First-principles data

RPBE predicts that wurtzite GaN [No. 186] (remark: without LO-TO splitting) has a highest optical phonon frequency at Γ of 662 cm-1. In experiments on GaN (P63mc), the highest zone-centre phonon is 692 cm⁻¹ (300 K, inelastic x-ray scattering).